{"compound": "RbNaBe2P2", "space_group": "P4mm", "method": "MS1", "remark": "doubtful", "harmonic mean of the directional hole effective masses [m_0]": 0.472}
{"compound": "LuRhF6", "space_group": "R-3, no. 148", "method": "rev-vdW-DF2", "remark": "doubtful", "me* [m_0]": 2.10}
{"compound": "CuAu-ordered Ga0.5Al0.5N", "system": "at 6 GPa", "method": "DD-r²SCANH", "theoretical VBM–CBM gap [eV]": 5.0}
{"compound": "ordered HgS0.25Se0.75", "space_group": "Cm, no. 8", "method": "SG4", "theoretical VBM–CBM gap [eV]": 0.0}
{"compound": "CoCuAl4", "space_group": "R-3m, no. 166", "method": "revTPSS", "density of states within about 0.2 eV of the Fermi energy [states/eV per atom]": 0.472}
{"compound": "wurtzite zinc telluride", "system": "+3% uniaxial strain along [0001]", "method": "r²SCAN+D3(BJ)", "average volume per atom [Å^3/atom]": 28, "lab value": "unstrained ZnTe (P63mc): volume = 27.59 Å³/atom (diffraction)"}
{"compound": "Cu2NiO2", "space_group": "R-3m, no. 166", "method": "rev-vdW-DF2", "magnetic moment per atom [Bohr magnetons per atom]": 0.2}
{"compound": "thortveitite-type Sc2Ge2O7", "space_group": "C2/m", "method": "MACE-MPA-0+D3(BJ) (machine-learned potential)", "remark": "without LO-TO splitting", "ω_max(Γ) [cm-1]": 943}